Simulation summary

At the PBE level, tetragonal TiNbSr$_2$O$_6$ (P4/mmm) (-2% strain applied along the [001] axis) shows a calculated E$_g$ of 0.00 eV.

According to r2SCAN, wurtzite MgTe (P63mc) (+1% biaxial strain in the (0001) plane) has a mean atomic volume of 34.2 A^3/atom. Experimentally, unstrained MgTe (P63mc) has a volume of 33.00 Å³/atom (diffraction).

According to PBE, tetragonal Ti$_2$SrBaO$_6$ (P4/mmm) (remark: doubtful) has a reciprocal of the direction-averaged inverse hole effective mass of 1.167 mₑ.

According to LDA, CuAlO2 (I4mm) (at 8 GPa) has a N(E) within ~0.2 eV of E$_F$ of 0.293 states/eV per atom and a mean Fermi speed of 3.121 10⁵ m/s.

At the PBEsol level, Ca2AuAs (Fm-3m) shows a lattice parameter a of 7.150 Å, a theoretical density of 6.397 g/cm3, an average distance from each atom to its closest neighbor of 3.096 Å, a d$_{min}$(Au–first shell) of 3.096 Å and a maximum distance from Au to its first-shell neighbors of 3.096 Å.

According to PBEsol, monoclinic Nb$_4$Ti$_4$C$_5$ (Cm) (+3.6% equibiaxial strain in (001)) has a lattice parameter a of 10.94 Å, a lattice constant b of 6.372 Å, a c lattice constant of 6.055 Å, a theoretical density of 6.075 g/cm3, an average distance from each atom to its closest neighbor of 2.138 Å and a d$_{min}$(Ti–first shell) of 2.105 Å.

At the PBE level, tetragonal Cu$_2$MgO$_4$ (I4$_1$/a) shows a mean atomic volume of 10.0 A^3/atom.

At the MACE-MPA-0+D3(BJ) (machine-learned potential) level, trigonal ZnCdSSe (P3m1) (at a pressure of 6 GPa) (remark: without LO-TO splitting) shows a top zone-centre optical mode of 315 cm^-1.

According to MACE-MPA-0 (machine-learned potential), Chevrel-phase Mo$_6$BaS$_8$ (biaxially strained by -1.5% in the (0001) plane, cell otherwise fixed) has a strain-induced change in total energy of 2.779 meV atom⁻¹ and a ⟨σ$_∥$⟩ (tension positive) of -1.572 GPa.

At the r2SCAN level, InPO4 (Cmmm) shows an effective mass of electrons of 0.27 mₑ.

According to SevenNet-l3i5+D3(BJ) (machine-learned potential), cubic TiSrO$_3$ (Pm$\bar{3}$m) (biaxially strained by +1% in the (001) plane, cell otherwise fixed) has a strain-induced change in total energy of 3.052 meV atom⁻¹ and a ⟨σ$_∥$⟩ (tension positive) of 3.959 GPa.

According to PBEsol, trigonal PbGeCO (P3m1) has a mean atomic volume of 16.3 A^3/atom.

At the PBEsol level, Pd3Ag3Sn2 (Pmm2) shows a theoretical density of 10.91 g/cm3, an average distance from each atom to its closest neighbor of 2.806 Å, a lattice parameter a of 4.652 Å, a lattice constant b of 5.816 Å, a c lattice constant of 4.951 Å and a mean distance between the silver site and the 12 closest atoms of 2.878 Å.

According to r2SCAN, cubic TiSiO$_4$ (F$\bar{4}$3m) (starting from the F$\bar{4}$3m structure) has a calculated minimum direct band gap of 4.826 eV.

At the PBEsol level, tetragonal Ru$_2$ThGe$_2$ (I4/mmm) (remark: without LO-TO splitting) shows a top zone-centre optical mode of 290 cm^-1.

At the SCAN level, tetragonal TiPbO$_3$ (P4mm) (+3% equibiaxial strain in (001)) shows a mean atomic volume of 12.8 A^3/atom. As measured, unstrained TiPbO3 (P4mm) has a volume of 12.67 Å³/atom (158 K, diffraction).